According to PET-MAD-S 1.6+D3(BJ) (machine-learned potential), Mg1 N4 Si2 Zn1 [#7] (+2% biaxial strain in the (001) plane) has a volume of 11 Å³/atom. According to DFT-LDA, Al3 Ga4 Sb7 [#160] has a mean electron mass of 0.04 m_e. According to DFT (PBE), Ag1 Cu1 O2 [#12] (-3% biaxial strain in the (001) plane, other dimensions held) (remark: doubtful) has an energy relative to the unstrained cell of 16.13 meV/atom and a mean in-plane stress, positive in tension of -5.793 GPa. According to HSE03, cubic CoSe2 [Pa-3] has a largest spin moment on one atom of 1.142 μB. At the LAK level, C2 Hf1 Si1 [#156] (remark: doubtful: it includes the strain energy of another functional's geometry) shows an energy of formation of -0.2 eV/atom. According to DFT (PBE), M'-YTaO4 has a hole mass (harmonic mean over directions) of 2.078 m_e. At the PET-OMat-S (machine-learned potential) level, Ga4 Sr1 Ti1 [#191] shows an elastic constant C44 of 37.37 GPa, a Poisson's ratio (Hill average) of 0.264, a longitudinal speed of sound in a polycrystal of 4.266 km/s, a transverse speed of sound in a polycrystal of 2.416 km/s and an elastic Debye temperature of 290.1 K. According to PET-OMAD-S (machine-learned potential), Ge1 N2 Zn1 [#160] (-0.8% biaxial strain in the (0001) plane) (remark: without LO-TO splitting) has a top optical phonon of 769 cm-1. In the lab, unstrained Ge1 N2 Zn1 (Pna21) shows a highest zone-centre phonon of 785.9 cm⁻¹ (single crystal, polarized micro-Raman). At the DFT (PBE) level, Bi1 Nb2 O10 Ta1 [#38] (on the lattice of TaNb2VO10) shows a mean electron mass of 0.98 m_e. At the SevenNet-l3i5 (machine-learned potential) level, ordered Cd0.2Hg0.8Te [#44] shows a shear modulus (Hill average) of 12.06 GPa, a Young's modulus (Hill average) of 32.31 GPa, a Poisson's ratio (Hill average) of 0.340, a longitudinal speed of sound in a polycrystal of 2.666 km/s, a transverse speed of sound in a polycrystal of 1.312 km/s and an elastic Debye temperature of 131.9 K. In experiments on Cd0.2Hg0.8Te (alloy, F-43m), the Young's modulus is 48.1 GPa (single crystal, (111) face, Bridgman-grown). According to PET-OMAD-S (machine-learned potential), CdMg3S2Se2 [Cmm2] (+1.5% biaxial strain in the (001) plane, other dimensions held) has an energy relative to the unstrained cell of 3.741 meV/atom and a mean in-plane stress, positive in tension of 1.558 GPa. According to RPBE, CaF2-type PtAl2 (+2% biaxial strain in the (001) plane) has a lowest optical phonon at the zone centre (negative if imaginary) of 213.7 cm⁻¹.